| compound | symmetry | system | theory | remark | result | experimental value |
|---|---|---|---|---|---|---|
| alpha-PbO2-type TiO$_{2}$ | - | 300 K | DFT (r2SCAN) | - | Λ$_{median}$ of heat-carrying phonons 21 nm; median group velocity of heat-carrying phonons 4.1 km s⁻¹; κ-weighted median phonon relaxation time 4.1 ps | - |
| Ca$_{6}$Se$_{5}$S | #12 | - | r²SCAN+rVV10 | - | vibrational contribution to the free energy at 50 K 30 meV per atom; vibrational contribution to the free energy at 100 K 27 meV per atom; vibrational contribution to the free energy at 200 K 8 meV per atom; vibrational contribution to the free energy at 298 K -21 meV per atom; vibrational contribution to the free energy at 600 K -154 meV per atom; vibrational contribution to the free energy at 1000 K -391 meV per atom | - |
| YCo2B2 | I4/mmm | - | DFT (r2SCAN) | - | temperature coefficient of resistivity at 300 K 0.44 % per K; volume resistivity at 77 K 1.1 μΩ-cm; 8 nm wire resistivity at 300 K along the best of three axes 22 μΩ-cm; current-weighted MFP at 300 K 12 nm; τ$_{Drude}$ (300 K) 21 fs; electronic contribution to the thermal conductivity at 300 K (Wiedemann–Franz law) 58 W/m·K | - |
| Mg3TeSe2 | Cc | - | r²SCAN+rVV10 and r²SCAN | - | ν of the strongest IR band 270 cm^-1; maximum IR mode intensity 300 km/mol; summed IR intensity ΣI_IR 1676 km/mol; highest longitudinal-optic (LO) polar mode frequency 329 cm^-1 | - |
| wurtzite AlAs | #186 | 600 K | DFT (r2SCAN) | - | cubic force at classical thermal amplitudes (% of harmonic) 23; percent of heat-carrying phonon scattering due to four-phonon processes 31; tunnelling contribution as a percentage of thermal conductivity 0.00 | - |
| nickel scandium fluoride NiScF$_{6}$ | #148 | 300 K | r²SCAN+U | - | frequency ω at which the normalized cumulative κ$_{L}$ reaches 50% 75 cm^-1; frequency ω at which the normalized cumulative κ$_{L}$ reaches 90% 319 cm^-1 | - |
| Ti$_{2}$Y$_{2}$O$_{5}$S$_{2}$ | #139 | - | DFT (r2SCAN) | - | highest longitudinal-optic (LO) polar mode frequency 1027 cm^-1 | - |
| Co$_{2}$Ni intermetallic | #164 | - | DFT (PBEsol) | - | Drude plasma energy ħω_p in the majority-spin channel 5.3 eV; Fermi-level DOS of majority-spin electrons 0.16 per eV per atom; e–ph coupling parameter λ$_{maj}$ of majority-spin electrons 0.061; transport EPC parameter in the majority spin channel 0.058; minority-spin plasma energy 3.8 eV; minority-spin DOS at E$_{F}$ 0.69 per eV per atom | - |
| silver tantalum vanadium selenide Ag$_{6}$TaVSe$_{8}$ | #115 | - | r²SCAN+rVV10 and r²SCAN | - | elastic constant C$_{11}$ 34.7 GPa; elastic constant C$_{12}$ 24.6 GPa; elastic constant C$_{13}$ 12.5 GPa; elastic constant C$_{33}$ 47.0 GPa; elastic constant C$_{44}$ 5.0 GPa; elastic constant C$_{66}$ 17.1 GPa | - |
| RePbO$_{4}$Cl | #31 | - | DFT (r2SCAN) | signs depend on the cell's orientation | piezoelectric stress constant (e$_{15}$) 0.72 C m⁻²; piezoelectric stress constant (e$_{24}$) 0.36 C m⁻²; piezoelectric stress constant (e$_{31}$) 0.92 C m⁻²; piezoelectric stress constant (e$_{32}$) 0.81 C m⁻²; piezoelectric stress constant (e$_{33}$) 1.61 C m⁻² | - |
| Al$_{4}$Sr$_{9}$Ba$_{3}$O$_{16}$F$_{4}$ | #89 | - | DFT (r2SCAN) | - | ν of the strongest IR band 692 cm^-1; maximum IR mode intensity 4274 km/mol; summed IR intensity ΣI_IR 19586 km/mol; highest longitudinal-optic (LO) polar mode frequency 808 cm^-1 | - |
| lithium vanadium oxide LiVO$_{2}$ | #12 | - | hybrid DFT (HSE06) | - | high-frequency dielectric constant ε$_{∞}$ 4.41; refractive index n 2.10; Δn 0.471; sub-gap reflectivity R 0.126; electronic polarisability 4.54 Å³ per formula unit | - |
| indium telluride In$_{2}$Te$_{3}$ | #44 | 600 K | r²SCAN+rVV10 | - | cubic force at classical thermal amplitudes (% of harmonic) 29; percent of heat-carrying phonon scattering due to four-phonon processes 34; tunnelling contribution as a percentage of thermal conductivity 10 | - |
| barium magnesium zirconium sulfide Ba$_{2}$MgZrS$_{5}$ | #36 | - | r²SCAN and r²SCAN+rVV10 | - | maximum Pockels coefficient r$_{max}$ 2.38 pm/V; (n³r)_max 31.3 pm/V; maximum electro-optic figure of merit n³r/ε (ε along the field) 1.45 pm/V | - |
| zirconium titanium nickel antimonide Zr$_{2}$TiNi$_{4}$Sb$_{4}$ | #121 | holes | r²SCAN with spin–orbit coupling | The undoped crystal's own electrons and holes change the coefficient by 10 μV/K or more up to 10¹⁸ per cm³ at 600 K and up to 10¹⁹ at 900 K, and the second set's often at heavier doping and lower temperature too. Those values, of which some even have their sign reversed, hang on the gap, and on giving electrons and holes the same relaxation time. HSE06 gives these bands a gap of 0.69 eV | maximum S²σ/τ at 300 K for abs(S) ≥ 100 μV/K 9.2 ×10¹⁰ W/(m K² s) | - |
| YSbS$_{3}$ | #11 | 600 K | r²SCAN+rVV10 | - | cubic force at classical thermal amplitudes (% of harmonic) 25; percent of heat-carrying phonon scattering due to four-phonon processes 12; tunnelling contribution as a percentage of thermal conductivity 14 | - |
| defect chalcopyrite HgGa2Se4 | I-4 | holes | HSE06 with spin–orbit coupling | - | largest ratio of power factor to scattering time at 300 K 9.7 ×10¹⁰ W/(m K² s); largest ratio of power factor to scattering time at 600 K 30 ×10¹⁰ W/(m K² s); largest ratio of power factor to scattering time at 900 K 47 ×10¹⁰ W/(m K² s) | - |
| GeSb$_{2}$Te$_{4}$ | #160 | - | r²SCAN with spin–orbit coupling | The undoped crystal's own electrons and holes change the coefficient by 10 μV/K or more up to 10¹⁹ per cm³ at 300 K, up to 10²⁰ at 600 K and up to 10²⁰ at 900 K, and the second set's often at heavier doping and lower temperature too. Those values hang on the overlap, and on giving electrons and holes the same relaxation time. r2SCAN can close a real gap. HSE06 gives these bands no gap | Seebeck coefficient at zero doping and T = 300 K 46 μV K⁻¹; Seebeck coefficient at zero doping and T = 600 K 42 μV K⁻¹; Seebeck coefficient at zero doping and T = 900 K 25 μV K⁻¹ | - |
| zinc beryllium oxide ZnBe$_{3}$O$_{4}$ | #121 | - | DFT (r2SCAN) | - | maximum phonon wavenumber 973 cm^-1; highest long-wavelength LO phonon frequency ω$_{LO}$ 973 cm^-1; mean phonon frequency 532 cm^-1; Debye temp. (from avg. phonon frequency) 1020 K; largest phonon band gap 58 cm^-1; E$_{ZPE}$ 98.9 meV per atom | - |
| K$_{3}$BAs$_{2}$ | #15 | - | r²SCAN+rVV10 | - | maximum phonon wavenumber 1029 cm^-1; highest long-wavelength LO phonon frequency ω$_{LO}$ 1029 cm^-1; mean phonon frequency 183 cm^-1; Debye temp. (from avg. phonon frequency) 351 K; largest phonon band gap 628 cm^-1; E$_{ZPE}$ 34.0 meV per atom | - |
| indium tin telluride In$_{2}$SnTe$_{4}$ | #82 | - | r²SCAN with spin–orbit coupling | The undoped crystal's own electrons and holes change the coefficient by 10 μV/K or more up to 10¹⁹ per cm³ at 600 K and up to 10¹⁹ at 900 K, and the second set's often at heavier doping and lower temperature too. Those values, of which some even have their sign reversed, hang on the gap, and on giving electrons and holes the same relaxation time. r2SCAN usually makes a gap too narrow. HSE06 gives these bands a gap of 0.66 eV | intrinsic Seebeck coefficient along the a axis at 300 K 201 μV K⁻¹; intrinsic Seebeck coefficient along the a axis at 600 K 124 μV K⁻¹; intrinsic Seebeck coefficient along the a axis at 900 K 84 μV K⁻¹; c-axis Seebeck coefficient α$_{c}$ (undoped, T = 300 K) -725 μV K⁻¹; c-axis Seebeck coefficient α$_{c}$ (undoped, T = 600 K) -395 μV K⁻¹; c-axis Seebeck coefficient α$_{c}$ (undoped, T = 900 K) -289 μV K⁻¹ | - |
| magnesium hafnium oxide MgHfO$_{3}$ | #148 | - | DFT (r2SCAN) | without LO-TO splitting | top zone-centre optical mode 675 cm^-1 | - |
| BeAg2SiS4 | I-4 | mobile electrons | r²SCAN with spin–orbit coupling | - | 300 K Seebeck coefficient when doped to 1e+18 carriers per cubic centimeter -325 μV K⁻¹; 300 K Seebeck coefficient when doped to 1e+19 carriers per cubic centimeter -146 μV K⁻¹; 300 K Seebeck coefficient when doped to 1e+20 carriers per cubic centimeter -61 μV K⁻¹ | - |
| BiP3O9 | C2221 | electrons | r²SCAN with spin–orbit coupling | - | 300 K Seebeck coefficient when doped to 1e+18 carriers per cubic centimeter -673 μV K⁻¹; 300 K Seebeck coefficient when doped to 1e+19 carriers per cubic centimeter -475 μV K⁻¹; 300 K Seebeck coefficient when doped to 1e+20 carriers per cubic centimeter -279 μV K⁻¹; 300 K Seebeck coefficient when doped to 1e+21 carriers per cubic centimeter -105 μV K⁻¹ | - |
| half-Heusler PtMgSb | #216 | - | DFT (r2SCAN) | - | vibrational contribution to the free energy at 50 K 28 meV per atom; vibrational contribution to the free energy at 100 K 23 meV per atom; vibrational contribution to the free energy at 200 K 1 meV per atom; vibrational contribution to the free energy at 298 K -32 meV per atom; vibrational contribution to the free energy at 600 K -175 meV per atom; vibrational contribution to the free energy at 1000 K -425 meV per atom | - |
| ZnCdTeSe | #160 | 300 K | r²SCAN+rVV10 | - | cubic force at classical thermal amplitudes (% of harmonic) 22; percent of heat-carrying phonon scattering due to four-phonon processes 21; tunnelling contribution as a percentage of thermal conductivity 1 | - |
| TbNiAl$_{2}$ intermetallic | #63 | - | DFT (r2SCAN) | - | EPC constant λ 0.27; percentage of the electron-phonon coupling constant λ from the three lowest branches 25 %; superconducting critical temperature T$_{c}$ in the absence of 4f moments 0.00 K; superconducting transition temperature from an anisotropic calculation without 4f moments 0.00 K; phonon-enhanced Sommerfeld coefficient 4.7 mJ/(K² mol of formula units); density of states at the Fermi level for both spins 0.40 per eV per atom | - |
| Zr3GeO8 | I-42m | electrons | r²SCAN with spin–orbit coupling | - | 300 K Seebeck coefficient when doped to 1e+18 carriers per cubic centimeter -650 μV K⁻¹; 300 K Seebeck coefficient when doped to 1e+19 carriers per cubic centimeter -453 μV K⁻¹; 300 K Seebeck coefficient when doped to 1e+20 carriers per cubic centimeter -264 μV K⁻¹; 300 K Seebeck coefficient when doped to 1e+21 carriers per cubic centimeter -120 μV K⁻¹ | - |
| SrAsO$_{3}$ | #1 | - | DFT (r2SCAN) | signs depend on the cell's orientation | second harmonic generation (SHG) coefficient d$_{14}$ 1.63 pm/V; second harmonic generation (SHG) coefficient d$_{13}$ -1.13 pm/V; second harmonic generation (SHG) coefficient d$_{33}$ 1.11 pm/V; second harmonic generation (SHG) coefficient d$_{22}$ -0.87 pm/V; second harmonic generation (SHG) coefficient d$_{12}$ 0.84 pm/V; second harmonic generation (SHG) coefficient d$_{31}$ 0.64 pm/V | - |
| calcium yttrium oxide CaY$_{2}$O$_{4}$ | #227 | - | DFT (r2SCAN) | - | ν of the strongest IR band 278 cm^-1; maximum IR mode intensity 3137 km/mol; summed IR intensity ΣI_IR 5435 km/mol; highest longitudinal-optic (LO) polar mode frequency 588 cm^-1 | - |
| indium sulfide In$_{2}$S$_{3}$ | #36 | - | r²SCAN+rVV10 | - | atomic volume 24 Å^3/atom | In2S3 (R-3c): volume = 21.83 Å³/atom (diffraction) |
| strontium manganese oxide Sr$_{6}$Mn$_{5}$O$_{15}$ | #155 | - | r²SCAN+U | - | maximum phonon wavenumber 719 cm^-1; highest long-wavelength LO phonon frequency ω$_{LO}$ 713 cm^-1; mean phonon frequency 328 cm^-1; Debye temp. (from avg. phonon frequency) 629 K; largest phonon band gap 25 cm^-1; E$_{ZPE}$ 60.9 meV per atom | - |